First-principles data

compound	space group	case	method	V/N [Å3/atom]	measured
Ta2V2CN3	P-6m2, no. 187	-	PET-OMAD-S (machine-learned potential)	10	-
ordered Cd0.5Hg0.5Te	Pmc21, no. 26	uniaxial strain ε = +1.2% along [100]	Stillinger-Weber (force field)	34	-
ordered Sn0.25Si0.75O2	C2, no. 5	(001) biaxial strain, ε = -2.4%	PBEsol	15	-
Mo6AlSi	Pm-3	-	SevenNet-l3i5 (machine-learned potential)	15	-
Ag2MnSn	Fm-3m, no. 225	-	PBE	19	-
2H-AgNiO2	P63/mmc	-	LDA+U	11	AgNiO2 (R-3m): volume 11.45 Å³/atom (diffraction)
ordered In0.5Ga0.5N	Cm, no. 8	-	SevenNet-l3i5 (machine-learned potential)	14	-
CdHgSSe	R3m	+2.4% uniaxial strain along [0001]	PET-OMAD-S (machine-learned potential)	27	-
Fe8Co5Ni3	P2/m, no. 10	(001) biaxial strain, ε = -0.8%	PBE	11	-
GaAlAsP	Cm, no. 8	uniaxial strain ε = +1.5% along [100]	PET-OMat-S (machine-learned potential)	22	-
K2TaNbO6	R3m, no. 160	-	MACE-MPA-0 (machine-learned potential)	13	-
TiTaWCo9	P3m1, no. 156	uniaxial strain ε = -1.2% along [0001]	PBEsol	11	-
mercury indium sulfide (HgIn2S4)	I-4, no. 82	-	PET-OMat-S (machine-learned potential)	27	HgIn2S4 (Fd-3m): volume 22.57 Å³/atom (diffraction)
TaNbO5	Pmn21, no. 31	uniaxial strain ε = +1.5% along [001]	PET-MAD-S 1.6 (machine-learned potential)	14	-
SnGe3SeTe3	Cm	-2% biaxial strain in the (001) plane	PBE	27	-
Si3C	P-4m2, no. 115	(001) biaxial strain, ε = +3.6%	r2SCAN	15	-